Calculated properties

formula	symmetry	case	theory	remark	computed band gap [eV]	lab value
ZrTi3O8	P-4m2	+0.75% uniaxial strain along [110]	PBEsol	-	2.03	-
LuScTa2O8	P2	-0.75% biaxial strain in the (001) plane	r2SCANh	-	5.60	-
Te	No. 12	-	PBEsol	-	0.00	Te (helical chains): band gap 0.33 eV
YSc₃Ga₂N₆	No. 156	-	r2SCAN0	-	2.20	-
Ti₂Sn₃S₁₀	No. 12	-	PBE+D3(BJ)	-	0.52	-
t-HfO₂	-	-	GW (G0W0@LDA)	-	6.47	HfO2 (phase not stated): band gap 5.5 eV (approximate)
YScGaN₃	No. 156	on the lattice of YScInN3	LDA	-	0.82	-
Mg₂TiGeO₆	No. 146	on the lattice of Mg2SnGeO6	HSEsol	-	4.58	-
W₃MoO₁₂	No. 148	+2% biaxial strain in the (11-20) plane, other dimensions held	PBE	-	0.34	-
Pt₂GeSi	No. 123	-	LAK	-	0.00	-
TaSSe	P3m1	-	LDA	-	0.00	TaSSe (phase not stated): band gap 0 eV (a metal, no gap)
Sb₂S₃	-	2D slab, +1.6% uniaxial strain along a shortest lattice vector	HSE06@PBE	-	1.15	-
PbSnSeTe	P4/mmm	+3.6% biaxial strain in the (001) plane	RPBE	-	0.00	-
GeSi₅N₈	No. 6	-1% uniaxial strain along [010]	HSE06@PBE	-	5.56	-
In2AuCl3	P-3m1	-	r2SCAN+rVV10+SOC	-	1.26	-
CsNiI₃	No. 194	-	r2SCANh	-	2.39	optical gap 1.47 eV (powder, diffuse reflectance)
ZrGeSi₂O₈	No. 10	-2% biaxial strain in the (100) plane	PBEsol	-	1.31	-
MoCrS₆	No. 6	-	HSE06	-	0.71	-
CdS	P63mc	+1.5% uniaxial strain along [0001]	HSE06@PBE	-	2.03	unstrained CdS (wurtzite, zincblende): band gap 2.42 eV (300 K, direct)
Cd2SSe	P3m1	-3.6% biaxial strain in the (0001) plane	PBE+D3(BJ)	-	0.57	-
Ge3SSeTe	P3m1	-2.25% biaxial strain in the (11-20) plane	WC	doubtful: the k-points may have missed a band edge, or a crossing of bands	0.24	-
Ca₂TiSnO₆	No. 225	-	PBE0	-	5.67	-
In2GaAlS5O	Cm	-2.4% uniaxial strain along [010]	HSE06@PBE	-	1.30	-
GeSi5C5Sn	Pm	+1% biaxial strain in the (001) plane	PBEsol	-	0.00	-